Calculated properties

rhombohedral MgHgZn2S4 in R3m, +2.4% equibiaxial strain in (0001) by DD-RSH-CAM → calculated direct band gap 2.436 eV
hexagonal LiBaSb in P-6m2, fixed LiBaAs cell by HSE06@PBE → calculated direct band gap 0.970 eV
Al4AsSe3 in I4/mmm by SevenNet-0 (machine-learned potential) → Hill shear modulus 33.89 GPa, Hill Young's modulus EH 88.70 GPa, elastic stiffness coefficient c11 145.6 GPa, elastic stiffness coefficient c12 47.91 GPa, elastic stiffness coefficient c13 37.55 GPa, elastic stiffness coefficient c33 159.0 GPa
monoclinic BaBiO3 in C2/m by BLYP → calculated direct band gap 1.086 eV
orthorhombic CdZn3S4 in Amm2, -1.6% equibiaxial strain in (001) by DFT-PBEsol → calculated direct band gap 1.593 eV; vs experiment: Cd0.25Zn0.75S (alloy, P63mc): band gap = 3.2 eV (film, optical absorption)
rhombohedral YInTe2 in R-3m by SevenNet-l3i5 (machine-learned potential) → V/N 36 Å^3/atom
orthorhombic CaPd2AsP3 in Imm2, -1.2% equibiaxial strain in (001) by DFT-HSE06 → V/N 19 Å^3/atom
Ge3SeS5 in P3m1 by rVV10 → bulk modulus 40 GPa
GeSiC in P3m1, -2% uniaxial strain along [0001] by DFT-HSE06 (remark: doubtful) → E_strain 5.767 meV per atom
L21 MnCo2Sn, +3% axial strain along [110] at fixed cross-section by OFR2 → net magnetization 1.3 μB/atom; vs experiment: unstrained MnCo2Sn (Fm-3m): saturation moment per atom = 1.27 μB (saturation magnetisation)
tetragonal Nb8AlGaGe2 in P422 by r²SCAN+SOC → formation energy from the elements -0.4 eV per atom
LaRu2SiAs in I4mm by PET-MAD-S 1.6 (machine-learned potential) (remark: without LO-TO splitting) → highest-frequency Γ mode without LO–TO splitting 328 cm⁻¹
trigonal CdZn3Se2Te2 in P3m1 by DFT-PBEsol (remark: without LO-TO splitting) → highest-frequency Γ mode without LO–TO splitting 222 cm⁻¹
orthorhombic ZrTiNb2N4 in Pmm2 by LAK → density of states within about 0.2 eV of the Fermi energy 0.340 states/eV per atom
Ag2CdSiS4 in Pmn21 by PET-OMAD-S (machine-learned potential) → wavenumber of the lowest-lying optical phonon at the Brillouin zone centre (negative if imaginary) 33.76 cm⁻¹
LiNbO3-type MgTiO3 in R3c, [11-20] axis strained uniaxially by +1% by rigid-ion Morse (force field) → E_strain 0.862 meV per atom, stress along the uniaxial loading direction (positive for tension) 2.719 GPa
tetragonal CsNaCdSe2 in I-4m2 by DFT-PBEsol (remark: doubtful) → static dielectric constant κ 12
LaZr2Ir2 in I4/mmm, on the lattice of LaTa2Ir2 by DFT-PBEsol → calculated bandgap 0.0 eV
chalcopyrite ZnSnAs2 in I-42d, -0.5% biaxial strain in the (001) plane by PET-MAD-S 1.6 (machine-learned potential) → V/N 25 Å^3/atom; vs experiment: unstrained ZnSnAs2 (I-42d): volume = 25.04 Å³/atom (diffraction)
Ga5P4As in I-4m2 by DFT (LDA) → effective mass of electrons 0.09 m₀
LiAlS2 in P-3m1 by DFT-r2SCAN → effective mass of electrons 0.44 m₀
Ga3SbNAs3 in Pmm2 by DFT-PBEsol → wavenumber of the lowest-lying optical phonon at the Brillouin zone centre (negative if imaginary) -37.17 cm⁻¹
triclinic Ga4Se3S5 in P1, -1.2% equibiaxial strain in (001) by DFT-r2SCAN → d_max from Ga to its first coordination shell 2.466 Å, out-of-plane strain ε⊥ for the (001) orientation 1.521 %
cubic NbMn4Cd in F-43m, fixed NbMn4In cell by DFT-HSE06 → calculated bandgap 0.0 eV
rhombohedral CdPb2As2 in R-3m by r²SCAN+rVV10 → V/N 26 Å^3/atom
tetragonal Zn2SSe in I-42d, -1% equibiaxial strain in (110) by DFT-HSE06 → wavenumber of the lowest-lying optical phonon at the Brillouin zone centre (negative if imaginary) 79.44 cm⁻¹
cubic MgScCu4 in F-43m, [111] axis strained uniaxially by +2% by SevenNet-l3i5 (machine-learned potential) → V/N 15 Å^3/atom
Cr3Bi2 in R-3m by DFT-r2SCAN (remark: without LO-TO splitting) → highest-frequency Γ mode without LO–TO splitting 322 cm⁻¹
monoclinic Mg2Zn2SnGeO8 in C2/m by rigid-ion Morse (force field) → bulk modulus 160 GPa
Cd6S5Te in Cm by DFT-r2SCAN (remark: without LO-TO splitting) → highest-frequency Γ mode without LO–TO splitting 292 cm⁻¹
orthorhombic Sb4GaP4As in Imm2 by DFT-r2SCAN → V/N 27 Å^3/atom
tetragonal La2RuRhGe2 in P-4m2 by revTPSS → V/N 21 Å^3/atom